Computed values

Q: What does PBE give for InGaO3 [#155]?
A: The computed electronic band gap is 1.70 eV.
Experimentally, InGaO3 (β-Ga2O3 type, C2/m) has a band gap of 3.3 eV (approximate).

Q: What does GFN1-xTB (tight binding) give for a sheet of Ti2Se3S (+3% biaxial strain in its plane)?
A: The computed electronic band gap is 0.34 eV.

Q: What does HSE06@PBE give for ZrO2 [Pca21] (+1% biaxial strain in the (001) plane, other dimensions held)?
A: The computed electronic band gap is 5.87 eV.
Experimentally, unstrained ZrO2 (phase not stated) has a band gap of 5.7 eV (approximate).

Q: What does PBEsol give for alpha-SnO [#129] (input structure: Cmce, No. 64)?
A: The computed electronic band gap is 0.00 eV.
When it is measured, the band gap is 0.7 eV.

Task: estimate the PBEsol result for ordered Hf0.75Zr0.25N [#12].
Answer: computed electronic band gap 0.00 eV

Task: estimate the PBE result for Ba2CuCrF8 [#69] (biaxially strained by +1.5% in the (100) plane, cell otherwise fixed).
Answer: computed electronic band gap 0.00 eV

Q: What does r2SCAN give for ordered In0.8Al0.2P0.2Sb0.8 [#99] (at p = 8 GPa)?
A: The computed electronic band gap is 0.00 eV.

Q: What does GW (G0W0 from PBE) give for KZnF3 fluoroperovskite (uniaxial strain ε = -1.6% along [001]) (remark: doubtful: the step to a band edge, which was taken from another method's bands, may not hold here)?
A: The computed electronic band gap is 7.04 eV.

Q: What does PBE+D3 give for MgZnO2 [C2/m] (-1.2% uniaxial strain along [100])?
A: The computed electronic band gap is 2.15 eV.
In the lab, MgZnO2 (alloy, P63mc) shows a band gap of 4.5 eV (film).

Q: What does GW (G0W0 from PBE) give for HfPtS4 [#10] ((100)-plane biaxial strain: -1.2%)?
A: The computed electronic band gap is 1.38 eV.

Task: estimate the SCAN result for Ba2RuNbO6 [#225].
Answer: computed electronic band gap 0.00 eV

Q: What does PBE0@PBE give for LiNbO2 [P63/mmc] (+2% biaxial strain in the (0001) plane)?
A: The computed electronic band gap is 2.96 eV.

Task: estimate the PBEsol0 result for In2Te5 [#87] (uniaxial strain ε = +2.25% along [001]).
Answer: computed electronic band gap 1.79 eV

Task: estimate the SCAN result for CeCuZn [#44].
Answer: computed electronic band gap 0.00 eV

Q: What does HSEsol give for GeSi2O6 [#21] (uniaxial strain ε = +1% along [010])?
A: The computed electronic band gap is 6.12 eV.

Q: What does r2SCAN give for CdSn3S4 [#99]?
A: The computed electronic band gap is 0.19 eV.